Simulation summary

formula, space group, case, observed, functional, remark, result
Al5NP3As, "Imm2, #44", -, -, r2SCAN meta-GGA, -, computed minimum direct band gap 1.586 eV
PtNiGeSi, Pm, -, -, DFT (PBEsol), -, N(E) within ~0.2 eV of E_F 0.356 states/eV per atom
cubic BaZrO3, Pm-3m, on the lattice of SrZrO3, "unstrained BaZrO3 (cubic perovskite, Pm-3m): band gap 5.3 eV", GW (G₀W₀@LDA), -, computed band-gap energy 4.89 eV
alpha-cristobalite silica, "P41212, #92", -, "volume 14.36 Å³/atom (301 K, diffraction)", DFT-LDA, -, volume per atom 13.9 Å^3/atom
MnNi3O4, P2/m, -, -, DFT (PBE), -, N(E) within ~0.4 eV of E_F 0.353 states/eV per atom; largest on-site spin moment 4.145 μB
LaPdAl3, "I4mm, #107", -, -, PET-MAD-S 1.6 (machine-learned potential), -, volume per atom 20.4 Å^3/atom
Co3Pt2Cu3, P4mm, "-3% biaxial strain in the (001) plane, other dimensions held", -, EAM (force field), -, strain-induced change in total energy 27.16 meV per atom; ⟨σ_∥⟩ (tension positive) -13.43 GPa
Nb2CrMnP2, Pmn21, -, -, DFT (PBEsol), -, longest Mn–X distance (X = first-shell neighbor) 2.927 Å
InGaN2, "Cm, #8", -, "In0.5Ga0.5N (alloy, wurtzite, P63mc): band gap 1.75 eV (film, 295 K, optical absorption)", DFT (PBEsol), -, computed band-gap energy 0.30 eV
Nb3V2CN4, "Amm2, #38", -, -, MS2, -, N(E) within ~0.2 eV of E_F 0.422 states/eV per atom
MgGeO2, "P4mm, #99", -, -, rev-vdW-DF2, -, volume per atom 14.4 Å^3/atom
InGaSSe, P-6m2, -, -, DFT-LDA, -, hole effective mass (harmonic mean over directions) 0.368 m_e
PbAl2ZrO6, Imm2, -4.5% biaxial strain in the (010) plane, -, PBE+rVV10L, -, computed minimum direct band gap 3.198 eV
α-ferric oxide, -, +3% biaxial strain in the (0001) plane, "unstrained Fe2O3 (haematite, R-3c): density 5.2 g/cm³; unstrained Fe2O3 (hematite (alpha, corundum structure), R-3c): a = 5.036, c = 13.749 Å", r2SCAN meta-GGA, -, a 5.193 Å; c-axis length 13.35 Å; density ρ 5.105 g cm⁻³; nearest-neighbor distance averaged over all atoms 1.947 Å; d_min(O–first shell) 1.947 Å; longest O–X distance (X = first-shell neighbor) 1.948 Å
NaCsGeCl6, "F-43m, #216", -0.8% biaxial strain in the (110) plane, -, HSE06@PBE, -, computed band-gap energy 2.79 eV
Ru2GeSi, "P4/mmm, #123", at 8 GPa, -, BLYP, -, mean Fermi speed 7.781 10⁵ m/s
YScGaN3, "P3m1, #156", -, -, DFT (PBE), -, static dielectric constant 57.9
cubic PbTiO3, Pm-3m, -, -, revTPSS, -, hole effective mass (harmonic mean over directions) 0.417 m_e
Sn3Ge3Se3TeS2, Amm2, at 0.5 GPa, -, DFT (PBEsol), -, volume per atom 23.8 Å^3/atom
RbCaCl3, Pm-3m, -, -, GW (G₀W₀@PBE), -, computed minimum direct band gap 7.894 eV
EuGa4, "I4/mmm, #139", -, -, LDA (VWN), doubtful, N(E) within ~0.2 eV of E_F 0.360 states/eV per atom; DOS spin polarization near E_F 37.26 %
TaSnTe4, -, 2D form, -, DFT-LDA, doubtful: it includes the strain energy of another functional's geometry, enthalpy of formation -0.12 eV atom⁻¹
RuCuAl2, P4/mmm, -, -, r2SCAN meta-GGA, -, lowest optical phonon frequency at Γ (imaginary shown as negative) 146.2 cm-1
GST124 (GeSb2Te4), -, 2D form, -, DFT-LDA, doubtful: it includes the strain energy of another functional's geometry, enthalpy of formation -0.03 eV atom⁻¹
Tl2MnO3, "Pnma, #62", -, -, PBE+U, -, a 10.11 Å; lattice parameter b 3.102 Å; c-axis length 12.33 Å
ZrV2W3, Cmmm, -, -, SevenNet-l3i5 (machine-learned potential), -, volume per atom 16.4 Å^3/atom
Ni3Zn3Sn2, "Pmm2, #25", -, -, MACE-MPA-0 (machine-learned potential), -, enthalpy of formation -0.06 eV atom⁻¹
Mg3Zn5Se8, "Pm, #6", -, -, LAK, -, hole effective mass (harmonic mean over directions) 0.463 m_e
ZrSnS4, -, 2D form, -, DFT (PBE), -, computed band-gap energy 0.32 eV
cubic perovskite barium ruthenate, -, on the lattice of SrRuO3, -, DFT (PBE), -, nearest-neighbor distance averaged over all atoms 2.151 Å; mean Ba-site bond distance (CN = 12) 2.809 Å
Nd2V2O7, "Fd-3m, #227", +3% biaxial strain in the (001) plane, -, PET-OMat-S (machine-learned potential), -, strain-induced change in total energy 20.61 meV per atom; ⟨σ_∥⟩ (tension positive) 8.509 GPa
SnSiO4, "P21/c, #14", -, -, DFT (PBEsol), without LO-TO splitting, highest Γ-point phonon frequency 819 cm-1